Computed values

With TM, we obtain for Y2CN2O2 (space group P-3m1, No. 164) a volume of 13.9 Å³/atom.
Experimentally, BCl3 (P63/m) at ambient pressure has a volume of 26.21 Å³/atom (diffraction). With PBEsol+D3, we obtain for boron trichloride (BCl3) (space group P63/m, No. 176) (at 2 GPa) a volume of 20.8 Å³/atom.
With PET-OMat-S (machine-learned potential), we obtain for MgAg2Al2 (space group C2/m, No. 12) (at 1.5 GPa) a volume of 17.5 Å³/atom.
With r2SCAN meta-GGA, we obtain for PbGa2Te4 (space group Cccm, No. 66) a volume of 32.7 Å³/atom.
With HSE06 hybrid DFT, we obtain for Ba2CaTaS6 (space group C2/m) a volume of 25.6 Å³/atom.
With DFT (PBEsol), we obtain for pseudocubic Si3P4 (space group P-43m, No. 215) a volume of 18.2 Å³/atom.
With r2SCAN meta-GGA, we obtain for Ga2Al3As5 (space group Cm, No. 8) (at 1 GPa) a volume of 22.5 Å³/atom.
With SevenNet-l3i5 (machine-learned potential), we obtain for TiTa2Mn (space group P4/mmm, No. 123) a volume of 16.2 Å³/atom.
Experiment gives K2GeF6 (P-3m1) a volume of 14.13 Å³/atom (diffraction). Calculations on K2GeF6 (space group Fm-3m) with DFT (PBEsol) yield a volume of 15.3 Å³/atom.
Calculations on RuCoAl2 (space group Fm-3m, No. 225) with DFT (PBEsol) yield a volume of 12.3 Å³/atom.
With r2SCAN+D3(BJ), we obtain for In2SeS (space group Cm, No. 8) (+1% uniaxial strain along [010]) a volume of 25.4 Å³/atom.
With rev-vdW-DF2, we obtain for BeCu2SnSeS3 (space group P1, No. 1) (at 20 GPa) a volume of 15.7 Å³/atom.
In the lab, unstrained SnS (Pnma) shows a volume of 24.54 Å³/atom (diffraction). Calculations on α-SnS (space group Pnma) (+2% biaxial strain in the (100) plane) with DFT (PBEsol) (remark: doubtful: it relaxed to a cell whose proportions differ from the given one's by over 8%) yield a volume of 24.1 Å³/atom.
Calculations on MgHf3N4 (space group Pm-3m, No. 221) with r2SCAN meta-GGA yield a volume of 11.3 Å³/atom.
With r2SCAN meta-GGA, we obtain for Si2Ge3C (space group Imm2, No. 44) a volume of 17.9 Å³/atom.
With DFT (PBEsol), we obtain for AgCuCl6 (space group P312, No. 149) a volume of 20.4 Å³/atom.
With MACE-MPA-0 (machine-learned potential), we obtain for Mg4SSe3 (space group Cm, No. 8) a volume of 26.2 Å³/atom.
With HISS+SOC, we obtain for SrCoSi (space group P4/nmm, No. 129) a volume of 22.6 Å³/atom.
Calculations on Mo3Co (space group Pm-3n, No. 223) with HSE06 hybrid DFT (remark: doubtful) yield a volume of 14.5 Å³/atom.
As measured, unstrained As2Se3 (P21/c) has a volume of 25.62 Å³/atom (diffraction). Calculations on arsenic triselenide (As2Se3) (space group P-3m1, No. 164) (+1.6% biaxial strain in the (0001) plane) with optB86b-vdW yield a volume of 24.0 Å³/atom.
Measurements on KZnSb (P63/mmc) find a volume of 31.24 Å³/atom (diffraction). With HSE06 hybrid DFT, we obtain for KZnSb (space group P-6m2, No. 187) a volume of 32.2 Å³/atom.
Calculations on Zr2SSeTe2 (space group P3m1, No. 156) (-1% biaxial strain in the (0001) plane) with DFT-LDA yield a volume of 24.7 Å³/atom.
Calculations on Y4Ti4SiGe3 (space group I4mm, No. 107) with r2SCAN meta-GGA yield a volume of 20.9 Å³/atom.
When unstrained Cu2CdSnSe4 (I-42m) is measured, the volume is 24.26 Å³/atom (diffraction). With r2SCAN meta-GGA, we obtain for stannite Cu2CdSnSe4 (space group I-42m) (+4.5% uniaxial strain along [001]) a volume of 24.8 Å³/atom.
With r2SCAN+D3(BJ), we obtain for tantalum tetrafluoride (TaF4) (space group I4/mmm, No. 139) a volume of 13.0 Å³/atom.
With PET-OMAD-S (machine-learned potential), we obtain for SnPt3O8 (space group C2/m, No. 12) a volume of 11.0 Å³/atom.
Calculations on AgAuAl2O4 (space group P-6m2, No. 187) (at 2.5 GPa) with SCAN yield a volume of 10.8 Å³/atom.
With PET-OMat-S (machine-learned potential), we obtain for Cd5ZnS5Te (space group Cm, No. 8) a volume of 24.3 Å³/atom.
With DFT (PBEsol), we obtain for Rb2NbSeBr3Cl2 (space group Fmm2, No. 42) a volume of 30.4 Å³/atom.
With DFT-LDA, we obtain for Pt2Au (space group P-3m1, No. 164) a volume of 15.4 Å³/atom.
Calculations on CdAl4P4Se (space group R3m, No. 160) with optB86b-vdW yield a volume of 22.0 Å³/atom.
Calculations on Ba3ZrAl2O9 (space group P-3m1, No. 164) with MS-B86bl yield a volume of 13.1 Å³/atom.